Computed values

α-quartz SiO2, biaxial ε∥ = -2.4%, (0001) plane | DFT (PBE) | mean atomic volume: 12.5 Å^3/atom; vs experiment: unstrained SiO2 (P3221): volume 13.03 Å³/atom (diffraction)